r2SCAN+rVV10 gives trigonal FeI3 in P-31m an atomic volume of 35.1 A^3/atom. r2SCAN predicts that triclinic C10H8Br2F2Sb2Pt in P-1 (+2% biaxial strain in the (100) plane) has a calculated lowest direct band-gap energy E_dir of 0.647 eV. PBEsol gives orthorhombic RbNa5As2 in Immm a G_Hill of 6.44 GPa, a VRH Young's modulus of 16.96 GPa, a Poisson's ratio (Voigt–Reuss–Hill average) of 0.316, an isotropic aggregate V_P of 3.213 km/s, a transverse acoustic velocity v_T in polycrystalline form of 1.665 km/s and a θ_D^el of 176.1 K. PBEsol+DMFT gives Mn3Cu5 in P2/m a maximum PM-phase persistent d-shell moment of 3.354 μ_B and a largest unscreened (instantaneous) d-shell local moment of 3.529 μ_B. r2SCAN predicts that triclinic Sc2W2BC2 in P1 has a crystallographic density D_x of 8.743 g/cm3, an average distance from each atom to its closest neighbor of 2.147 Å, a cell parameter a of 5.756 Å, a unit cell dimension b of 6.379 Å, a c lattice constant of 6.390 Å and a W-site bond length averaged over the 4 nearest neighbours of 2.107 Å. MACE-MPA-0 (machine-learned potential) gives cubic Ti2Co6B in Fm-3m (remark: without LO-TO splitting) a maximum zone-center phonon frequency (no LO-TO splitting) of 647 cm⁻¹. CHGNet 0.3.0 (machine-learned potential) predicts that TaMoAuAl5 in Pmm2 (+1% biaxial strain in the (100) plane) (remark: doubtful: it relaxed to a cell whose proportions differ from the given one's by over 8%) has an atomic volume of 15.9 A^3/atom. In the lab, Cu2SiS3 (Cc) shows a = 6.33, b = 11.23, c = 6.27 Å (powder, on the paper's own axes). In the lab, Cu2SiS3 (low-temperature, Cc) at ambient pressure shows a density of 3.63 g/cm³. HSE06 predicts that monoclinic Cu2SiS3 in Cc (at 2.5 GPa) has a cell parameter a of 6.286 Å, a unit cell dimension b of 11.12 Å, a c lattice constant of 6.240 Å, a crystallographic density D_x of 4.021 g/cm3, an average distance from each atom to its closest neighbor of 2.163 Å and a shortest center-to-vertex distance in the S coordination polyhedron of 2.079 Å.